Computed values

| Formula | Space group | Case | Functional | Remark | Result | experiment |
|---|---|---|---|---|---|---|
| monoclinic ordered Sc$_{0.875}$In$_{0.125}$N | P2/m, monoclinic | uniaxial ε_[001] = -3.6%, ε$_⊥$ = 0 | DFT (PBE) | doubtful: the gap is so narrow that the bands may be inverted | harmonic average of the effective mass of holes over crystal directions 0.393 m_e | - |
| Dion–Jacobson RbLaTa$_2$O$_7$ | - | ε$_{biax}$ = +3% in the (110) plane | DFT (r2SCAN) | - | computed E$_g$ 2.69 eV | RbLaTa2O7 (P4/mmm): optical gap 3.88 eV (roughly, at an unstated temperature, from a Tauc plot, on a powder) |
| trigonal MgGeN$_2$ | P3m1, trigonal | +2.25% [1-100]/[0001] shear strain | DFT (PBE) | - | strain energy 1.084 meV per atom; shear stress τ 1.241 GPa | - |
| cubic diamond (C) | - | ε$_{biax}$ = +2.4% in the (001) plane | SCC-DFTB (tight binding) | - | volume per atom 5.9 Å³/atom | unstrained C (Fd-3m): volume 5.67 Å³/atom (313 K, diffraction) |